[GFN1-xTB (tight binding)] trigonal Ge3 Si2 Sn1 [P3m1]: K0 = 70 GPa
[PET-OMat-S (machine-learned potential)] orthorhombic Si1 Y1 Zn2 [Amm2]: lowest optical-branch frequency at the BZ center (negative for an imaginary mode) = 73.26 cm^-1
[GGA-PBEsol] L12 TiRh3, [111] axis strained uniaxially by +3%: cell volume per atom = 14 Å³/atom [experimental value: unstrained TiRh3 (Pm-3m): volume 13.96 Å³/atom (diffraction)]
[rev-vdW-DF2] hexagonal C2 Ge1 Si1 [P-6m2], [11-20] axis strained uniaxially by +0.5% (remark: without LO-TO splitting): highest-frequency Γ mode without LO–TO splitting = 909 cm^-1